crystal, space group, case, functional, remark, result, expt.
Au4AgSr2Sb3, P-4m2, -, r2SCAN+SOC, -, average DOS within approximately ±0.2 eV of the Fermi level 0.295 states/eV per atom, -
CaZnO2, P-4m2, -, PET-OMAD-S (machine-learned potential), without LO-TO splitting, top zone-centre optical mode 479 cm-1, -
MnSb2 (manganese diantimonide), I4/mcm, -, HSE06, -, cell volume per atom 23 Å3/atom, -
TiW2NbC4, Pmm2, -, r2SCAN, -, theoretical density 11.00 g/cm^3; nearest-neighbor distance averaged over all atoms 2.172 angstrom; cell length a 3.097 angstrom; b 4.369 angstrom; lattice constant c 6.206 angstrom; average of the 6 shortest interatomic distances from the W site 2.185 angstrom, -
CuAl, Pm, -, r2SCAN, -, cell volume per atom 13 Å3/atom, CuAl (C2/m): volume = 14.03 Å³/atom (diffraction)
SnGe5Se5Te, P3m1, at 1.5 GPa, B3LYP, doubtful: it relaxed to a cell whose proportions differ from the given one's by over 8%, minimum optical phonon frequency ω_min at the Γ point (imaginary modes negative) 24.96 cm-1, -
ZnGaLa, C2/m, -, r2SCAN, -, theoretical density 6.735 g/cm^3; nearest-neighbor distance averaged over all atoms 2.780 angstrom; cell length a 10.72 angstrom; b 4.629 angstrom; lattice constant c 7.603 angstrom; conventional unit-cell parameter β 134.3 deg, -
CsCl-type GaRu, -, -, PET-OMAD-S (machine-learned potential), -, compression modulus 206 GPa, -
YLiS2, R3m, -, r2SCAN, -, electron effective mass m* 0.73 m₀, -
GeTe2 (germanium ditelluride), Pbcn, +2.25% shear strain between [100] and [001], r2SCAN, -, nearest-neighbor distance averaged over all atoms 2.848 angstrom; smallest first-neighbour distance of germanium 2.908 angstrom; longest center-to-vertex distance in the Ge coordination polyhedron 3.188 angstrom, -
Al2Ga3N2P3, R3m, -, HSE06, -, formation enthalpy -0.4 eV per atom, -
Sr3Al2O6, I4/mmm, -, PBEsol, -, εs 13, -